DFT results

Zr$_{10}$C$_{9}$ (C2/c) by r²SCAN → 4d-projected local density of states at the Fermi level per eV per zirconium atom 0.31, 2p-projected local density of states at the Fermi level per eV per carbon atom 0.11
LiBa$_{3}$SbO$_{6}$ (R$\bar{3}$c) by r2SCAN shifted to the HSE06 gap → direct absorption edge (α = 1 μm⁻¹) 5.31 eV, computed absorption edge offset above E$_{g}$ 0.42 eV, direct absorption edge (α = 10 μm⁻¹) 5.75 eV, optical absorption coefficient for vertical transitions at a wavelength of 589 nm 0.00 per μm, ideal solar cell efficiency for a 0.5 μm thick absorber with direct absorption only 0.0 %
Y$_{2}$Mg$_{3}$Pt$_{4}$ (P2$_{1}$/c) by r²SCAN → average net Bader charge per Y atom 1.78 e, average net Bader charge per Mg atom 1.59 e, average net Bader charge per Pt atom -2.08 e
NpSi$_{3}$ (Pm$\bar{3}$m) by r²SCAN → electric field gradient V$_{zz}$ at Si 5.44 ×10²¹ V/m², quadrupole asymmetry parameter for silicon 0.00
La$_{2}$TiRh$_{4}$As$_{3}$ (P$\bar{4}$m2) by r²SCAN → bulk modulus B$_{0}$ 143 GPa
Sc$_{6}$Ni$_{5}$Ru (Cmmm) by r²SCAN → unscreened Drude plasma frequency ħω_p 5.02 eV, lowest unscreened intraband plasma energy over electric-field directions 4.52 eV, energy of the lowest plasmon mode 13.33 eV, −Re(ε)/Im(ε) at a wavelength of 633 nm 0.15, solar absorptance α$_{s}$ (opaque) 41 %, daylight transmittance of a 10 nm film 47 %
Ba$_{3}$NiSn$_{2}$O$_{9}$ (P$\bar{3}$m1) by r2SCAN+U → electric field gradient V$_{zz}$ at Ni 0.27 ×10²¹ V/m², quadrupole asymmetry parameter for nickel 0.00, magnitude of C$_{Q}$(Ni) 1.06 MHz, highest Ni NQR frequency 0.531 MHz, electric field gradient V$_{zz}$ at Sn -0.71 ×10²¹ V/m², quadrupole asymmetry parameter for tin 0.00
C6H9N3O5 (P-1) by r2SCAN+rVV10 → volume 9 Å³/atom; vs experiment: volume 9.26 Å³/atom (120 K, diffraction)
Sc$_{3}$Cr$_{2}$Mn$_{7}$ (C2) by r²SCAN → mean Bader atomic volume of scandium 12.5 Å³, mean Bader atomic volume of chromium 16.8 Å³, mean Bader atomic volume of manganese 18.8 Å³
CaLu2O4 (Pnma) by r²SCAN → bulk modulus B$_{0}$ 127 GPa
KAmW$_{2}$O$_{8}$ (C2/m) by r²SCAN → number of electrons in occupied 3p states per K atom 6.0, occupied K 3p band centre relative to the VBM -12.79 eV, number of electrons in occupied 6d states per Am atom 1.0, occupied Am 6d band centre relative to the VBM -4.74 eV, number of electrons in occupied 5f states per Am atom 6.2, occupied Am 5f band centre relative to the VBM -0.44 eV
TmAgGe (P$\bar{6}$2m) by r²SCAN → elastic constant C$_{11}$ 168 GPa, elastic constant C$_{12}$ 53.6 GPa, elastic constant C$_{13}$ 63.6 GPa, elastic constant C$_{33}$ 169 GPa, elastic constant C$_{44}$ 66.6 GPa